Simulation summary

Compound & Symmetry & Method & Result & experiment \\
\hline
Ca3AlAs3 & Pnma & Boltzmann equation in r2SCAN & proportion of κL due to wave-like phonon tunnelling at 300 K (Boltzmann equation, r2SCAN) 9.79 %; ratio of maximum to minimum directional lattice thermal conductivity at 300 K from the Boltzmann transport equation with the r2SCAN functional 2.43; smallest principal value of the lattice thermal conductivity tensor at 300 K from the Boltzmann transport equation with r²SCAN 1.52 W/m-K; ⟨Γ/ω⟩ (phonon BTE, r2SCAN, 300 K) 1.36 %; r2SCAN direction-averaged lattice thermal conductivity κL at 300 K 2.34 W/m-K & - \\
Na2Zn2Si2O7 & Ama2 & Boltzmann equation in r2SCAN & proportion of κL due to wave-like phonon tunnelling at 300 K (Boltzmann equation, r2SCAN) 13.97 %; ratio of maximum to minimum directional lattice thermal conductivity at 300 K from the Boltzmann transport equation with the r2SCAN functional 1.37; κ_lat along the lowest-conductivity axis (T = 300 K, r²SCAN) 2.17 W/m-K; ⟨Γ/ω⟩ (phonon BTE, r2SCAN, 300 K) 2.93 %; mean κ_lat at T = 300 K obtained by solving the phonon Boltzmann equation with r2SCAN force constants 2.59 W/m-K & - \\
HgCdO2 & C2/m & Boltzmann equation in r2SCAN & proportion of κL due to wave-like phonon tunnelling at 300 K (Boltzmann equation, r2SCAN) 1.28 %; ratio of maximum to minimum directional lattice thermal conductivity at 300 K from the Boltzmann transport equation with the r2SCAN functional 2.19; smallest principal value of the lattice thermal conductivity tensor at 300 K from the Boltzmann transport equation with r²SCAN 7.57 W/m-K; ⟨Γ/ω⟩ (phonon BTE, r2SCAN, 300 K) 2.94 %; r2SCAN direction-averaged lattice thermal conductivity κL at 300 K 10.9 W/m-K & - \\
scheelite-type barium molybdate & I4_1/a & Boltzmann equation in r2SCAN & proportion of κL due to wave-like phonon tunnelling at 300 K (Boltzmann equation, r2SCAN) 8.97 %; ratio of maximum to minimum directional lattice thermal conductivity at 300 K from the Boltzmann transport equation with the r2SCAN functional 1.24; smallest principal value of the lattice thermal conductivity tensor at 300 K from the Boltzmann transport equation with r²SCAN 2.22 W/m-K; ⟨Γ/ω⟩ (phonon BTE, r2SCAN, 300 K) 2.38 %; r2SCAN direction-averaged lattice thermal conductivity κL at 300 K 2.57 W/m-K & - \\
MgSiAsP & I212121 & Boltzmann equation in r2SCAN & proportion of κL due to wave-like phonon tunnelling at 300 K (Boltzmann equation, r2SCAN) 0.62 %; ratio of maximum to minimum directional lattice thermal conductivity at 300 K from the Boltzmann transport equation with the r2SCAN functional 1.16; smallest principal value of the lattice thermal conductivity tensor at 300 K from the Boltzmann transport equation with r²SCAN 16.45 W/m-K; ⟨Γ/ω⟩ (phonon BTE, r2SCAN, 300 K) 0.59 %; r2SCAN direction-averaged lattice thermal conductivity κL at 300 K 17.66 W/m-K & - \\
cadmium silicon phosphide & I-42d & Boltzmann equation in r2SCAN & proportion of κL due to wave-like phonon tunnelling at 300 K (Boltzmann equation, r2SCAN) 0.73 %; ratio of maximum to minimum directional lattice thermal conductivity at 300 K from the Boltzmann transport equation with the r2SCAN functional 1.10; smallest principal value of the lattice thermal conductivity tensor at 300 K from the Boltzmann transport equation with r²SCAN 12.02 W/m-K; ⟨Γ/ω⟩ (phonon BTE, r2SCAN, 300 K) 0.82 %; mean κ_lat at T = 300 K obtained by solving the phonon Boltzmann equation with r2SCAN force constants 12.82 W/m-K; r2SCAN orientationally averaged lattice thermal conductivity κ_lat for 20 nm grains at 300 K 1.94 W/m-K & thermal conductivity = 13.6 W/(m K) (295 K) \\
chalcopyrite copper aluminum ditelluride & - & Boltzmann equation in r2SCAN+rVV10 & proportion of κL due to wave-like phonon tunnelling at 300 K (Boltzmann equation, r2SCAN) 0.99 %; ratio of maximum to minimum directional lattice thermal conductivity at 300 K from the Boltzmann transport equation with the r2SCAN functional 1.04; smallest principal value of the lattice thermal conductivity tensor at 300 K from the Boltzmann transport equation with r²SCAN 10.71 W/m-K; ⟨Γ/ω⟩ (phonon BTE, r2SCAN, 300 K) 0.92 %; mean κ_lat at T = 300 K obtained by solving the phonon Boltzmann equation with r2SCAN force constants 11.00 W/m-K & thermal conductivity = 0.032 W/(cm K) (chalcopyrite) \\
ordered Mg0.25Zn0.75O & Cm & Boltzmann equation in r2SCAN+rVV10 & proportion of κL due to wave-like phonon tunnelling at 300 K (Boltzmann equation, r2SCAN) 0.63 %; ratio of maximum to minimum directional lattice thermal conductivity at 300 K from the Boltzmann transport equation with the r2SCAN functional 1.23; smallest principal value of the lattice thermal conductivity tensor at 300 K from the Boltzmann transport equation with r²SCAN 25.61 W/m-K; ⟨Γ/ω⟩ (phonon BTE, r2SCAN, 300 K) 0.88 %; mean κ_lat at T = 300 K obtained by solving the phonon Boltzmann equation with r2SCAN force constants 27.87 W/m-K & - \\